| formula | symmetry | system | method | remark | result | observed |
|---|---|---|---|---|---|---|
| CrB-type YCo | - | - | rev-vdW-DF2 | - | mean density of states in a window of roughly ±0.2 eV centred on EF 0.944 states/eV per atom; mean magnitude of the group velocity on the Fermi surface 1.740 10⁵ m/s | - |
| hexagonal SnSi3 | P-6m2, No. 187 | - | r2SCAN | - | mean density of states in a window of roughly ±0.2 eV centred on EF 0.097 states/eV per atom; arithmetic mean of the Voigt and Reuss shear moduli 46.82 GPa; E_Hill 116.5 GPa; stiffness matrix element C11 137.8 GPa; stiffness matrix element C12 52.97 GPa; stiffness matrix element C13 29.91 GPa | - |
| rhombohedral PtNi2Si4 | R-3m, No. 166 | at 3 GPa | HSE06 | - | mean density of states in a window of roughly ±0.2 eV centred on EF 0.208 states/eV per atom | - |
| trigonal TiRu2CN2 | P-3m1, No. 164 | - | LDA | - | mean density of states in a window of roughly ±0.2 eV centred on EF 0.824 states/eV per atom | - |
| rhombohedral Pb2ZnSn2S5 | R-3m, No. 166 | on the lattice of Pb2CdSn2S5 | LDA | - | mean density of states in a window of roughly ±0.2 eV centred on EF 0.027 states/eV per atom | - |
| orthorhombic ScPt | Cmcm, No. 63 | - | r2SCAN | - | mean density of states in a window of roughly ±0.2 eV centred on EF 0.711 states/eV per atom; mean magnitude of the group velocity on the Fermi surface 4.124 10⁵ m/s; isotropically averaged Drude plasma energy 4.951 eV; (ρλ)_avg over directions 10.50 10⁻¹⁶ Ω m² | - |
| cubic rhenium trioxide | - | at 3 GPa | vdW-DF | - | mean density of states in a window of roughly ±0.2 eV centred on EF 0.226 states/eV per atom; mean magnitude of the group velocity on the Fermi surface 8.504 10⁵ m/s; isotropically averaged Drude plasma energy 5.622 eV; (ρλ)_avg over directions 13.22 10⁻¹⁶ Ω m² | ReO3 (Pm-3m) at ambient pressure: plasma energy = 5.5 eV |
| tetragonal Sr4ZnIn | P4/mmm, No. 123 | +2.4% uniaxial strain along [001], other dimensions held | HSE06 | - | mean density of states in a window of roughly ±0.2 eV centred on EF 0.730 states/eV per atom; energy difference ΔE with respect to the unstrained lattice 1.880 meV/atom; uniaxial stress σ (positive in tension) 0.670 GPa | - |
| orthorhombic TaW | Pmm2, No. 25 | - | SCAN | doubtful: the average over energy may be far from the value at the Fermi level itself, and can even change the other way | mean density of states in a window of roughly ±0.2 eV centred on EF 0.841 states/eV per atom | - |
| hexagonal zirconium monoxide | P-62m, No. 189 | +1.6% uniaxial strain along [1-100] | LAK | - | mean density of states in a window of roughly ±0.2 eV centred on EF 0.027 states/eV per atom; energy difference ΔE with respect to the unstrained lattice 2.608 meV/atom; uniaxial stress σ (positive in tension) 4.527 GPa | - |
| tetragonal BaAgSn | P4/nmm, No. 129 | - | HSEsol | - | mean density of states in a window of roughly ±0.2 eV centred on EF 0.622 states/eV per atom | - |
| orthorhombic scandium digermanide | Cmcm, No. 63 | - | r2SCAN | - | mean density of states in a window of roughly ±0.2 eV centred on EF 0.382 states/eV per atom | - |
| Ir4N | Pm-3m | - | mBEEF | - | mean density of states in a window of roughly ±0.2 eV centred on EF 1.335 states/eV per atom | - |
| HfTiGe2 | R-3m | - | WC | - | mean density of states in a window of roughly ±0.2 eV centred on EF 0.294 states/eV per atom; mean magnitude of the group velocity on the Fermi surface 3.905 10⁵ m/s | - |
| orthorhombic HfZr2Pt3In3 | Amm2, No. 38 | - | r²SCAN+rVV10 | - | mean density of states in a window of roughly ±0.2 eV centred on EF 0.256 states/eV per atom | - |
| Mg2Sc2Cu3Zn | P-4m2 | - | HSE06 | - | mean density of states in a window of roughly ±0.2 eV centred on EF 0.539 states/eV per atom | - |
| orthorhombic TiMoGe2 | Imm2, No. 44 | - | r²SCAN+D3(BJ)-ATM | - | mean density of states in a window of roughly ±0.2 eV centred on EF 0.637 states/eV per atom; mean magnitude of the group velocity on the Fermi surface 4.084 10⁵ m/s | - |
| tetragonal Mo2CuRh | I4/mmm, No. 139 | - | LDA (VWN) | - | mean density of states in a window of roughly ±0.2 eV centred on EF 1.130 states/eV per atom; mean magnitude of the group velocity on the Fermi surface 3.320 10⁵ m/s | - |
| cubic MoMn2Si | Fm-3m, No. 225 | - | PBEsol | - | mean density of states in a window of roughly ±0.2 eV centred on EF 0.601 states/eV per atom; mean magnitude of the group velocity on the Fermi surface 2.159 10⁵ m/s; arithmetic mean of the Voigt and Reuss shear moduli 127.5 GPa; E_Hill 332.8 GPa; stiffness matrix element C11 453.7 GPa; stiffness matrix element C12 201.0 GPa | - |
| tetragonal Sc4Co | I4/m, No. 87 | +1% biaxial strain in the (100) plane, other dimensions held | r²SCAN+rVV10 | - | mean density of states in a window of roughly ±0.2 eV centred on EF 1.098 states/eV per atom | - |
| trigonal VMoAs2 | P-3m1, No. 164 | - | HSE06 | - | mean density of states in a window of roughly ±0.2 eV centred on EF 0.440 states/eV per atom; mean magnitude of the group velocity on the Fermi surface 4.201 10⁵ m/s; arithmetic mean of the Voigt and Reuss shear moduli 124.1 GPa; E_Hill 305.5 GPa; stiffness matrix element C11 273.6 GPa; stiffness matrix element C12 108.9 GPa | - |
| rhombohedral SrGaB2O6 | R-3, No. 148 | - | PBEsol | - | mean density of states in a window of roughly ±0.2 eV centred on EF 0.704 states/eV per atom; arithmetic mean of the Voigt and Reuss shear moduli 41.27 GPa; E_Hill 109.8 GPa; stiffness matrix element C11 215.8 GPa; stiffness matrix element C12 88.31 GPa; stiffness matrix element C13 78.24 GPa | - |
| orthorhombic Hf3ZrN4 | Pmm2, No. 25 | on the lattice of Hf3TiN4 | HSE03+SOC | - | mean density of states in a window of roughly ±0.2 eV centred on EF 0.188 states/eV per atom | - |
| tetragonal TaZr2CN2 | I4mm, No. 107 | - | r²SCAN+SOC | - | mean density of states in a window of roughly ±0.2 eV centred on EF 0.280 states/eV per atom | - |
| Zr2RhP | Amm2 | on the lattice of Zr2NiP | r2SCAN | - | mean density of states in a window of roughly ±0.2 eV centred on EF 0.779 states/eV per atom; mean magnitude of the group velocity on the Fermi surface 3.426 10⁵ m/s; isotropically averaged Drude plasma energy 4.065 eV; (ρλ)_avg over directions 11.41 10⁻¹⁶ Ω m² | - |
| Ti5Mo3 | Cmmm | - | r2SCAN | - | mean density of states in a window of roughly ±0.2 eV centred on EF 1.219 states/eV per atom | - |
| hexagonal Pt2Si3 | P63/mmc, No. 194 | - | rMS-RPBEl | - | mean density of states in a window of roughly ±0.2 eV centred on EF 0.274 states/eV per atom | - |
| orthorhombic HfNi5 | Cmmm, No. 65 | +1.5% biaxial strain in the (100) plane | TASK | doubtful: the average over energy may be far from the value at the Fermi level itself, and can even change the other way | mean density of states in a window of roughly ±0.2 eV centred on EF 0.933 states/eV per atom | - |
| cubic PdZn | P213, No. 198 | - | PBEsol | - | mean density of states in a window of roughly ±0.2 eV centred on EF 0.396 states/eV per atom | - |
| TiTa2VC3 | R3m | - | HSE06 | - | mean density of states in a window of roughly ±0.2 eV centred on EF 0.517 states/eV per atom | - |
| rhombohedral In3Al2P2Bi3 | R3m, No. 160 | - | GAM | - | mean density of states in a window of roughly ±0.2 eV centred on EF 0.170 states/eV per atom | - |
| orthorhombic ZrAgInAl | Pmmm, No. 47 | - | WC | - | mean density of states in a window of roughly ±0.2 eV centred on EF 0.369 states/eV per atom; mean magnitude of the group velocity on the Fermi surface 5.793 10⁵ m/s | - |